Simulation summary

monoclinic RuFe₆ intermetallic [C2/m, monoclinic], ε_[010] = -1.5%, uniaxial by DFT-PBEsol => maximum first-shell bond length around ruthenium 2.916 angstrom, average transverse strain 0.459 %
cotunnite-type SrCl2 [Pnma] by AM05 => volume 25.8 A^3/atom; vs experiment: SrCl2 (Fm-3m): volume = 28.23 Å³/atom (diffraction)